Computed values

Compound	Space group	Case	Theory	Cell volume per atom [Å3/atom]	measured
MnS	Cmc2_1	+1.5% uniaxial strain along [100]	PBEsol	19.5	unstrained MnS (F-43m): volume = 21.95 Å³/atom (diffraction)
NbVW2Ge4Si4	Pmmm	-	PBE	14.6	-
Cu2GaInSe4	I-4	-	PBEsol	22.8	-
Ga5P2As3	I-4m2	-	PET-OMAD-S+D3(BJ) (machine-learned potential)	21.0	-
ScAs	F-43m	-	PBE	28.6	ScAs (Fm-3m): volume = 20.39 Å³/atom (diffraction)
VCo3GeSi3	R3	-	MACE-MPA-0 (machine-learned potential)	11.8	-
SnCdSe2	P4/mmm	+2.4% uniaxial strain along [001]	PBE	26.0	-
CaMgF4	Cmc2_1	-	PBE	12.9	-
Sr2ZrTiO6	P4mm	-	r²SCAN+rVV10	13.1	-
CoPdAuIn	F-43m	at 4 GPa	PBEsol	15.2	-
WSSe	P-3m1	-	GFN1-xTB (tight binding)	17.9	-
Ge2HfSnO6	P4/mmm	-	PBE	13.5	-